When ScN (Fm-3m) is measured, the highest zone-centre phonon is 340.7 cm⁻¹ (film, spectroscopic ellipsometry). When rock-salt ScN in Fm-3m (-2.25% biaxial strain in the (001) plane, other dimensions held) is calculated with DFT (PBEsol) (remark: without LO-TO splitting), the top zone-centre optical mode is 378 1/cm.

When AlCuNiNb in P4mm, tetragonal is calculated with DFT (PBE), the lowest ω_opt(Γ) (< 0 if imaginary) is 147.1 1/cm.

When a two-dimensional (2D) nanosheet of germanium disulfide (GeS2) is calculated with PBE+SOC, the EA is 4.07 eV.

Measurements on Si3N4 (P63/m) at ambient pressure find a static permittivity of 7.9 (ceramic, hot-pressed, at 10 GHz). When beta-silicon nitride in P6_3/m, hexagonal (at a pressure of 2.5 GPa) is calculated with DFT (PBEsol), the static relative permittivity is 8.2.

Measurements on SnS1.25Se0.75 (alloy, P-3m1) find an optical gap of 1.71 eV (300 K, piezoreflectance). When Sn4S5Se3 in P3m1, trigonal is calculated with HSE06@PBE, the computed energy band gap is 1.20 eV.

When a sheet of WNbS4 is calculated with DFT (PBEsol), the vacuum work function is 5.95 eV.

We ran DFT (PBEsol) on SnAsGe2 in Pmm2, orthorhombic (at a pressure of 2 GPa) (remark: doubtful) and found that its D(E) averaged from about 0.2 eV below to about 0.2 eV above E_F is 0.383 states/eV per atom.

When V2CoK3O8 in C2/m, monoclinic is calculated with PBE+U, the formation energy per atom is -2.16 eV per atom.

We ran DFT (PBEsol) on Ti2ZnSn in Pmmm and found that its computed energy band gap is 0.00 eV.

When InBPAs in Pm, monoclinic is calculated with DFT (PBEsol) (remark: doubtful), the D(E) averaged from about 0.2 eV below to about 0.2 eV above E_F is 0.054 states/eV per atom.

When rubidium dichromate (Rb2Cr2O7) in C2/c, monoclinic (uniaxial strain ε = +1.5% along [010]) is calculated with DFT-LDA (remark: doubtful), the m_e* is 6.12 mₑ.

We ran DFT (PBEsol) on zinc-blende SiGe and found that its mean atomic volume is 21.2 Å3/atom.